Simulation summary

Compound  Symmetry  Case  lab value  Theory  Remark  Result
Hf3TaN4  P4/mmm  -  -  DFT-PBEsol  -  ΔHf -1.67 eV/atom
CaNbNO2  I4cm  -  -  DFT-PBEsol  -  hole effective mass mh* harmonically averaged over directions 0.493 m₀; Hill shear modulus 52.99 GPa; Young's modulus (Voigt–Reuss–Hill average) 142.3 GPa; second-order elastic constant C11 278.3 GPa; second-order elastic constant C12 108.2 GPa; second-order elastic constant C13 89.35 GPa
4H-SiC  -  under 15 GPa  SiC (R3m) at ambient pressure: volume 10.33 Å³/atom (diffraction)  DFT-PBEsol  -  atomic volume 9.7 Å^3/atom
Pt5Se6Te4  P3m1  ε_[11-20] = +0.75%, uniaxial  -  r²SCAN+D3(BJ)  -  mean lateral strain ε_lat -0.305 %
MgSn3S2Se2  R-3m  -  -  PET-OMAD-S (machine-learned potential)  without LO-TO splitting  top zone-centre optical mode 254 cm-1
Au2CoSnS4  I-42m  -  -  DFT (r2SCAN)  -  lowest ω_opt(Γ) (< 0 if imaginary) 19.29 cm-1
Li2InGaSe2Te2  C2  -  -  DFT-PBEsol  -  hole effective mass mh* harmonically averaged over directions 0.373 m₀; Hill shear modulus 13.58 GPa; Young's modulus (Voigt–Reuss–Hill average) 35.60 GPa; Poisson's ratio from the Hill-averaged bulk and shear moduli 0.311; aggregate compressional wave velocity VP 3.267 km s⁻¹
RbFeSe2  C2/c  +1.6% biaxial strain in the (010) plane  unstrained RbFeSe2 (C2/c): ordered moment 2.66 μB (for Fe, moment perpendicular to chain)  DFT (LDA)  -  largest single-site spin moment (m_max) 2.935 Bohr magnetons
A15 V3Si  Pm-3n  +1.6% uniaxial strain along [111]  -  hybrid DFT (HSE06)  -  lowest ω_opt(Γ) (< 0 if imaginary) -425.4 cm-1
K3Ta2BiO9  P-3m1  under biaxial strain of +1.5% in the (0001) plane  -  DFT-PBEsol  -  lowest ω_opt(Γ) (< 0 if imaginary) 123.9 cm-1
MoIn2SbO8  Cmmm  -  -  hybrid DFT (HSE06)  not the ground state  calculated energy band gap 2.15 eV
YSc2InN4  P4/mmm  -  -  SOGGA  -  me* 0.10 m₀
Cs2PtF6  Fm-3m  -  -  hybrid DFT (HSE06)  -  atomic volume 21.4 Å^3/atom
Sc3In2GaN6  P3m1  sheared by +1.12% between the [1-100] and [0001] axes  -  rev-vdW-DF2  -  calculated energy band gap 1.25 eV
MgCd3In2Bi2  Fmmm  -  -  DFT (r2SCAN)  doubtful: the cell and its end members may not have kept one structure  Mg2InBi–Cd2InBi mixing energy (P4/mmm endmembers as reference) -11.00 meV per atom
Zn2STe  R3m  under biaxial strain of +1% in the (10-10) plane  -  DFT-PBEsol  -  atomic volume 23.7 Å^3/atom
Cs3NaAu2AsP  Pm  -  -  r²SCAN+D3(BJ)  -  me* 0.44 m₀
MgThI2Br4  C2/m  -  -  r²SCAN+rVV10  doubtful  me* 4.16 m₀
KHBr2  R-3m  ε_[1-100] = -1.2%, uniaxial  -  PET-OMat-S (machine-learned potential)  without LO-TO splitting  top zone-centre optical mode 887 cm-1
CsSrInI6  P312  -  -  PET-MAD-S 1.6 (machine-learned potential)  -  Hill shear modulus 2.43 GPa; Young's modulus (Voigt–Reuss–Hill average) 6.67 GPa; second-order elastic constant C11 15.40 GPa; second-order elastic constant C12 10.05 GPa; second-order elastic constant C13 7.12 GPa; second-order elastic constant C33 7.60 GPa
In2Al2Sb3As  R3m  -  -  DFT (r2SCAN)  -  ΔHf -0.29 eV/atom
PdNiSi  P4/nmm  -  -  DFT-PBEsol  -  lowest ω_opt(Γ) (< 0 if imaginary) 128.7 cm-1; e-ph resistivity at 300 K (I ∥ ab) 9.779 μΩ-cm; phonon-limited electrical resistivity ρc at 300 K 10.59 μΩ-cm; λep 0.118; mean free path of electrons at 300 K 28.56 nm
vacancy-ordered double perovskite Rb2SnBr6  -  under biaxial strain of +1.5% in the (001) plane  -  DFT-PBEsol  -  atomic volume 33.8 Å^3/atom
CuHf2Bi3  P-4m2  -  -  OFR2  -  N(E) within ~0.2 eV of EF 0.588 states/eV per atom